Simulation summary

MnFeNi2 in Pmmm was studied in MACE-MPA-0 (machine-learned potential), where its Voigt–Reuss–Hill shear modulus equals 89.03 GPa, its E_VRH equals 223.8 GPa, its isotropic Poisson ratio (VRH) equals 0.257, its longitudinal sound speed in the polycrystalline material equals 5.764 km s⁻¹, its aggregate shear-wave velocity V_S equals 3.298 km s⁻¹ and its Θ_D (elastic) equals 482.3 K.

Within PET-OMAD-S (machine-learned potential), Ta₂MoRu₃Si₃ in Amm2 is found to have a Voigt–Reuss–Hill shear modulus of 111.9 GPa, an E_VRH of 291.6 GPa, an isotropic Poisson ratio (VRH) of 0.303, a longitudinal sound speed in the polycrystalline material of 5.993 km s⁻¹, an aggregate shear-wave velocity V_S of 3.188 km s⁻¹ and a Θ_D (elastic) of 438.3 K.

wurtzite BN was studied in DFT (PBEsol), where its Voigt–Reuss–Hill shear modulus equals 389.6 GPa, its E_VRH equals 875.0 GPa, its elastic tensor component C11 equals 951.1 GPa, its elastic tensor component C12 equals 139.9 GPa and its elastic tensor component C13 equals 62.21 GPa. Measurements on BN (cubic, F-43m) find a shear modulus of 405 GPa (polycrystal, 298 K). Measurements on BN (phase not stated) find a Young's modulus of 83 GPa (ceramic, hot pressed, about 5% porosity).

KLaSn₂O₆ in P4/mmm was studied in MACE-MPA-0 (machine-learned potential), where its Voigt–Reuss–Hill shear modulus equals 81.98 GPa, its E_VRH equals 207.5 GPa, its elastic tensor component C11 equals 268.6 GPa, its elastic tensor component C12 equals 74.07 GPa, its elastic tensor component C13 equals 90.92 GPa and its elastic tensor component C33 equals 279.7 GPa.

Within PET-MAD-S 1.6 (machine-learned potential), ZrMoN₂ in R-3m is found to have a Voigt–Reuss–Hill shear modulus of 77.08 GPa, an E_VRH of 209.5 GPa, an elastic tensor component C11 of 358.1 GPa, an elastic tensor component C12 of 192.3 GPa, an elastic tensor component C13 of 196.3 GPa and an elastic tensor component C33 of 346.8 GPa.

Within PET-OMat-S (machine-learned potential), TaNb3N4 in Cmmm is found to have a Voigt–Reuss–Hill shear modulus of 59.50 GPa and an E_VRH of 166.6 GPa.

Within MACE-MPA-0 (machine-learned potential), HfZr₂N₃ in I4/mmm is found to have a Voigt–Reuss–Hill shear modulus of 127.6 GPa, an E_VRH of 328.7 GPa, an elastic tensor component C11 of 422.9 GPa, an elastic tensor component C12 of 213.7 GPa, an elastic tensor component C13 of 143.7 GPa and an elastic tensor component C33 of 478.3 GPa.

Hf₂Zr₂TiN₅ in I4mm was studied in PET-OMAD-S (machine-learned potential), where its Voigt–Reuss–Hill shear modulus equals 143.8 GPa, its E_VRH equals 361.3 GPa, its elastic tensor component C11 equals 430.6 GPa, its elastic tensor component C12 equals 211.8 GPa, its elastic tensor component C13 equals 100.8 GPa and its elastic tensor component C33 equals 531.7 GPa.

In₂AlN₃ in I-4m2 was studied in PET-OMat-S (machine-learned potential), where its Voigt–Reuss–Hill shear modulus equals 69.35 GPa, its E_VRH equals 178.4 GPa, its elastic tensor component C11 equals 256.0 GPa, its elastic tensor component C12 equals 51.99 GPa, its elastic tensor component C13 equals 112.7 GPa and its elastic tensor component C33 equals 187.5 GPa.

Within MACE-MPA-0 (machine-learned potential), Mg₃ZnO₄ in P4/mmm is found to have a Voigt–Reuss–Hill shear modulus of 97.55 GPa, an E_VRH of 241.7 GPa and an energy relative to the Cmmm phase of 4.56 meV atom⁻¹.

IrPtSi2 in Pmm2 was studied in PET-OMat-S (machine-learned potential), where its Voigt–Reuss–Hill shear modulus equals 57.77 GPa, its E_VRH equals 157.4 GPa, its isotropic Poisson ratio (VRH) equals 0.362, its longitudinal sound speed in the polycrystalline material equals 4.572 km s⁻¹, its aggregate shear-wave velocity V_S equals 2.123 km s⁻¹ and its Θ_D (elastic) equals 292.9 K.

Within PBE+D3(BJ), 3R-GaSe is found to have a Voigt–Reuss–Hill shear modulus of 19.52 GPa, an E_VRH of 48.50 GPa and an energy relative to the P-6m2 phase of -0.66 meV atom⁻¹.

Within PET-OMat-S (machine-learned potential), In2Au3Sn2 in C2/m (remark: doubtful: it relaxed to a cell whose proportions differ from the given one's by over 8%) is found to have a Voigt–Reuss–Hill shear modulus of 6.55 GPa, an E_VRH of 18.85 GPa, an isotropic Poisson ratio (VRH) of 0.438, a longitudinal sound speed in the polycrystalline material of 2.416 km s⁻¹, an aggregate shear-wave velocity V_S of 0.803 km s⁻¹ and a Θ_D (elastic) of 93.40 K.

perovskite-type YRh₃B was studied in PET-OMat-S (machine-learned potential), where its Voigt–Reuss–Hill shear modulus equals 93.54 GPa, its E_VRH equals 239.2 GPa, its elastic tensor component C11 equals 337.4 GPa, its elastic tensor component C12 equals 101.6 GPa, its elastic tensor component C44 equals 80.08 GPa and its isotropic Poisson ratio (VRH) equals 0.279.

Within SevenNet-0 (machine-learned potential), NiO in F-43m is found to have a Voigt–Reuss–Hill shear modulus of 15.14 GPa, an E_VRH of 43.60 GPa, an elastic tensor component C11 of 137.0 GPa, an elastic tensor component C12 of 112.0 GPa and an elastic tensor component C44 of 17.22 GPa. Experimentally, NiO (Fm-3m) has a shear modulus of 90.77 GPa (single crystal, 298 K) and a Young's modulus of 231.9 GPa (single crystal, 298 K).

Pb2ZrRuO6 in Fm-3m was studied in MACE-MPA-0 (machine-learned potential), where its Voigt–Reuss–Hill shear modulus equals 54.15 GPa, its E_VRH equals 146.1 GPa, its elastic tensor component C11 equals 273.0 GPa, its elastic tensor component C12 equals 106.1 GPa and its elastic tensor component C44 equals 40.25 GPa.

NaCl-type GaN was studied in DFT (PBE), where its Voigt–Reuss–Hill shear modulus equals 139.4 GPa, its E_VRH equals 341.8 GPa, its elastic tensor component C11 equals 313.2 GPa, its elastic tensor component C12 equals 155.1 GPa and its elastic tensor component C44 equals 203.8 GPa. When GaN (P63mc) is measured, the shear modulus is 120 GPa (isotropic average). When GaN (wurtzite, P63mc) is measured, the Young's modulus is 287 GPa.

In2Ga4AlN7 in Imm2 was studied in PET-OMat-S+D3(BJ) (machine-learned potential), where its Voigt–Reuss–Hill shear modulus equals 86.70 GPa, its E_VRH equals 220.6 GPa, its isotropic Poisson ratio (VRH) equals 0.272, its Vickers hardness predicted by an empirical model equals 13.09 GPa, its longitudinal sound speed in the polycrystalline material equals 6.777 km s⁻¹ and its aggregate shear-wave velocity V_S equals 3.790 km s⁻¹.

GaAlAs₂ in P3m1 was studied in DFT (PBEsol), where its Voigt–Reuss–Hill shear modulus equals 40.11 GPa, its E_VRH equals 101.3 GPa, its elastic tensor component C11 equals 130.3 GPa, its elastic tensor component C12 equals 47.74 GPa and its elastic tensor component C13 equals 33.02 GPa.

BiInGa₂O₆ in P-3m1 was studied in MACE-MPA-0 (machine-learned potential), where its Voigt–Reuss–Hill shear modulus equals 59.82 GPa, its E_VRH equals 158.8 GPa, its elastic tensor component C11 equals 213.8 GPa, its elastic tensor component C12 equals 125.9 GPa, its elastic tensor component C13 equals 119.2 GPa and its elastic tensor component C33 equals 225.4 GPa.

Within DFT-LDA, ZrPCl in P3m1 is found to have a Voigt–Reuss–Hill shear modulus of 23.48 GPa, an E_VRH of 57.88 GPa, an elastic tensor component C11 of 117.0 GPa, an elastic tensor component C12 of 24.65 GPa and an elastic tensor component C13 of 10.10 GPa.

rutile-type ZrO₂ was studied in r2SCAN meta-GGA, where its Voigt–Reuss–Hill shear modulus equals 98.65 GPa, its E_VRH equals 256.4 GPa, its elastic tensor component C11 equals 259.9 GPa, its elastic tensor component C12 equals 184.4 GPa and its elastic tensor component C13 equals 150.0 GPa. As measured, ZrO2 (monoclinic, P21/c) has a shear modulus of 96 GPa (polycrystal, 298 K). As measured, ZrO2 (phase not stated) has a Young's modulus of 200 GPa (ceramic, in tension).

Within DFT (PBEsol), rock-salt AlN is found to have a Voigt–Reuss–Hill shear modulus of 227.6 GPa, an E_VRH of 530.8 GPa, an elastic tensor component C11 of 458.9 GPa, an elastic tensor component C12 of 167.8 GPa and an elastic tensor component C44 of 307.2 GPa. As measured, AlN (P63mc) has a shear modulus of 126 GPa (ceramic, hot-pressed) and a Young's modulus of 320 GPa (ceramic, 170 W/m/K grade substrate).

Within PET-OMat-S (machine-learned potential), IrCu in P-6m2 is found to have a Voigt–Reuss–Hill shear modulus of 79.85 GPa, an E_VRH of 213.9 GPa, an elastic tensor component C11 of 400.4 GPa, an elastic tensor component C12 of 192.5 GPa, an elastic tensor component C13 of 124.1 GPa and an elastic tensor component C33 of 337.2 GPa.